First-principles data

formula  space group  case  experiment  method  remark  result
Sr$_{2}$ZnN$_{2}$  I4/mmm  +2% biaxial strain parallel to (001), zero out-of-plane strain  -  DFT (PBEsol)  -  ΔE vs. the undeformed cell 6.290 meV/atom; avg. in-plane stress (+ = tension) 2.852 GPa
Ti3VO8  Cm  +0.5% biaxial strain in the (001) plane  -  DFT (PBE)  -  longest center-to-vertex distance in the Ti coordination polyhedron 2.144 Å; out-of-plane strain normal to (001) -0.433 %
Al$_{6}$P$_{3}$As$_{2}$Sb  P3m1  -  -  rSCAN  -  average volume per atom 23 Å3/atom
rutile GeO2  P42/mnm  -  electronic permittivity = 4.1 (in the basal plane), refractive index = 2.05 (tetragonal, rutile)  DFT (LDA)  -  minimum optical phonon frequency ω$_{min}$ at the Γ point (imaginary modes negative) 154.1 cm^-1; one-third of the trace of the high-frequency dielectric tensor 4.271; n$_{∞}$ (orientational average) 2.067
ReSn2S3Se3  P3m1  -  -  DFT (PBE)  -  density of states N(E) averaged over approximately E$_{F}$ ± 0.2 eV 0.407 states/eV per atom
MgCdTe$_{2}$  Cm  -  -  r2SCAN+rVV10  -  average volume per atom 34 Å3/atom
PbSrTi$_{2}$O$_{6}$  P4/mmm  -  -  DFT (PBE)  doubtful  hole eff. mass (directional harmonic avg.) 1.465 m₀
TaZrTi$_{2}$Si$_{4}$  Pm  -  -  DFT (r2SCAN)  -  density of states N(E) averaged over approximately E$_{F}$ ± 0.2 eV 0.426 states/eV per atom
HfNbC$_{2}$  P4/mmm  keeping the TaNbC$_{2}$ lattice  -  DFT (PBE)  -  average nearest-neighbour interatomic distance 2.237 Å; avg. NN distance at the Hf site (6 neighbors) 2.239 Å
Ge$_{3}$Si$_{5}$C$_{4}$  Pm  -  -  MS2  -  density of states N(E) averaged over approximately E$_{F}$ ± 0.4 eV 0.159 states/eV per atom
rock-salt TiC  -  -  volume = 10.13 Å³/atom (diffraction)  DFT (PBEsol)  -  average volume per atom 10 Å3/atom
Ni$_{2}$H  R$\bar{3}$m  uniaxial [0001] strain of -0.5%  -  DFT (LDA)  -  net spin moment 0.1 Bohr magnetons per atom